Computed values

| Compound | Symmetry | Case | Theory | Remark | Result | expt. |
|---|---|---|---|---|---|---|
| C14 HfAl2 | P63/mmc | Sc substituting for Hf, 1 in 12 | PBEsol | - | ΔE<sub>sub</sub> 0.0 eV | - |
| Bi1 Li2 Nb1 O6 | R-3 | - | PBE | - | elastic tensor component C<sub>13</sub> 83.99 GPa; elastic tensor component C<sub>33</sub> 191.0 GPa; elastic tensor component C<sub>44</sub> 86.12 GPa; ν<sub>VRH</sub> 0.241; polycrystalline longitudinal sound velocity 6.069 km s⁻¹; v<sub>t</sub> (polycrystal) 3.545 km s⁻¹ | - |
| NiAs-type magnesium telluride | P6<sub>3</sub>/mmc | bismuth on the tellurium site (Bi<sub>Te</sub>), 1 out of 24 | PBEsol | doubtful | ΔE<sub>sub</sub> 2.3 eV | - |
| C2 Li3 Na1 O6 | C2/m | - | r2SCAN+D3(BJ) | doubtful: it includes the strain energy of another functional's geometry | E<sub>mix</sub> (ref. Na<sub>2</sub>CO<sub>3</sub> and Li<sub>2</sub>CO<sub>3</sub>, both C2/m) 45.33 meV/atom | - |
| C4 Nb2 Ta1 Ti1 | P2/m | neutral niobium antisite on the titanium site (Nb<sub>Ti</sub>), 32-atom cell, μ<sub>i</sub> = μ<sub>i</sub>(pure element) | r2SCAN+rVV10 | - | energy of formation 0.9 eV | - |
| ordered W<sub>0.25</sub>Mo<sub>0.75</sub> | P4/mmm | neutral molybdenum vacancy (V<sub>Mo</sub>) (next to 4 Mo and 4 W), tungsten-rich, 32 atoms/cell | PBEsol | - | energy of formation 3.1 eV | - |
| Ge6 Sb1 Si11 W9 | Cm | - | r2SCAN | - | density of states within about 0.4 eV of the Fermi energy 0.159 states/eV per atom | - |
| LaAlSi | I41md | neutral Si-on-Al antisite, 30-atom cell | r2SCAN | - | average outward displacement of the defect's nearest neighbors -0.026 Å; maximum displacement of a host atom from its unrelaxed position 0.057 Å | - |
| W3ZrS8 | P-6m2 | Cl substituting for S (site 1 of 4), 1 in 24 | PBE+D3(BJ) | - | density of states within about 0.4 eV of the Fermi energy 0.184 states/eV per atom | - |
| As1 Mg2 P3 Si2 | C2 | - | PET-OMat-S (machine-learned potential) | - | v<sub>t</sub> (polycrystal) 3.477 km s⁻¹; Θ<sub>D</sub> (elastic) 413.4 K | - |
| YB2C2 | P4/mbm | (101) surface, 7.3 Å film | PBE | doubtful: it includes the strain energy of another functional's geometry | γ<sub>surf</sub> 2.0 J/m² | - |
| K4ZnP2 | R-3m | S substituting for P, 1 in 8 | HSE06 | doubtful | total spin moment m<sub>s</sub> of the cell 1 μ_B | - |
| Al1 In4 P4 Sb1 | Cm | (010) slab, 4.2 Å slab | PBE | - | computed band gap 1.7 eV | - |
| S2 Se2 Sn1 Ti1 | P2/m | niobium on the tin site (Nb<sub>Sn</sub>), 1 out of 4 | rev-vdW-DF2 | - | density of states within about 0.4 eV of the Fermi energy 0.329 states/eV per atom | - |
| Ag1 Al1 Co4 Ti2 | Cmmm | (100) slab, 9.1 Å slab | PBEsol | - | work function 4.6 eV | - |
| platinum (Pt) | Fm-3m | (001) slab, 4.0 Å slab | WC+SOC | - | computed band gap 0.0 eV | bulk Pt (Fm-3m): band gap = 0 eV (a metal, no gap) |